Sr4SbTe2Cl in I4/mmm | r²SCAN | average volume per atom: 36 Å³ per atom
Ga₂AgAsSeS in C222₁ | r²SCAN | average volume per atom: 23 Å³ per atom
HgCd₅O₆ in C2/m | PET-MAD-S 1.6 (machine-learned potential) | average volume per atom: 13 Å³ per atom
La2Sb in Pnma | PBEsol (remark: doubtful: it relaxed to a cell whose proportions differ from the given one's by over 8%) | average volume per atom: 30 Å³ per atom; vs observed: La2Sb (I4/mmm): volume = 32.32 Å³/atom (diffraction)
Sn2GeTe4 in C2/m | PBEsol | average volume per atom: 30 Å³ per atom
Nb₂O₅ (niobia) in Pbam | MACE-MPA-0 (machine-learned potential) | average volume per atom: 18 Å³ per atom; vs observed: Nb2O5 (C2/c): volume = 11.91 Å³/atom (diffraction)
W₈Nb in I4/mmm | MACE-MPA-0 (machine-learned potential) | average volume per atom: 16 Å³ per atom
ZnAs₄ in P2₁/c | PBEsol | average volume per atom: 21 Å³ per atom
In₂AuTi in P4/mmm | PBEsol | average volume per atom: 19 Å³ per atom
ScLa₃N₂O₃ in Cm | r²SCAN | average volume per atom: 18 Å³ per atom
Mn₈Co₂PtFe in Pm | PET-OMat-S (machine-learned potential) | average volume per atom: 12 Å³ per atom
Ru2O5 in C2/m | PBEsol | average volume per atom: 13 Å³ per atom
MoW in Cmme | EAM (force field) | average volume per atom: 16 Å³ per atom
GaNiZr₄ in P4/mcc | r²SCAN | average volume per atom: 19 Å³ per atom
BaHOBr in Pnma | r²SCAN | average volume per atom: 22 Å³ per atom
Cd₅STe₄ in Cm | r²SCAN | average volume per atom: 33 Å³ per atom